Al₆As₅Sb (P3m1, No. 156) (+1.5% biaxial strain in the (0001) plane) was studied in GFN1-xTB (tight binding), where its volume per atom equals 22.7 Å³/atom. Within mBEEF, LiCaZnF₆ (P312, No. 149) (remark: doubtful: a missing or small moment may come from starting with too little spin, or none) is found to have an electronic DOS in a window of about ±0.2 eV centered on the Fermi energy of 1.065 states/eV per atom. ruthenium diboride (Pmmn, No. 59) (+1% biaxial strain in the (010) plane, other dimensions held) was studied in DFT-LDA, where its electronic DOS in a window of about ±0.2 eV centered on the Fermi energy equals 0.224 states/eV per atom. SnS2 (Fd-3m) was studied in B1WC, where its computed lowest direct bandgap equals 2.209 eV. In experiments on SnS2 (P-3m1), the smallest direct gap is 2.88 eV (optical measurement). BaMg₃O₄ (Cmmm, No. 65) was studied in DFT (PBEsol) (remark: without LO-TO splitting), where its highest phonon wavenumber at q = 0 (without LO–TO splitting) equals 573 cm-1. cubic antiperovskite Ca₃NSb was studied in PET-OMAD-S+D3(BJ) (machine-learned potential), where its average κ_L at 300 K equals 7.135 W/m-K and its directionally averaged lattice thermal conductivity at 300 K without isotope scattering equals 7.278 W/m-K. Within DFT-LDA, Cd3SnSe4 (Pm-3m) is found to have a K_0 of 75 GPa. Within AM05, ZnPd₂Cu (Fm-3m, No. 225) (remark: without LO-TO splitting) is found to have a highest phonon wavenumber at q = 0 (without LO–TO splitting) of 221 cm-1. Within DFT (r2SCAN), KRhSe₂ (P-3m1, No. 164) is found to have a volume per atom of 23.1 Å³/atom. ordered ZnSnSe₀.₅Te₁.₅ (R3m, No. 160) was studied in DFT (r2SCAN), where its ΔE_f equals -0.27 eV/atom. Cs₃Bi₃Te₂SSe₃ (Cm, No. 8) was studied in DFT (r2SCAN), where its minimum optical phonon frequency ω_min at the Γ point (imaginary modes negative) equals 30.36 cm-1. SbAsP₆ (R3, No. 146) was studied in SevenNet-0 (machine-learned potential) (remark: doubtful: it relaxed to a cell whose proportions differ from the given one's by over 8%), where its mixing enthalpy with respect to R3 AsP₃ and R3 SbP₃ equals -30.72 meV/atom.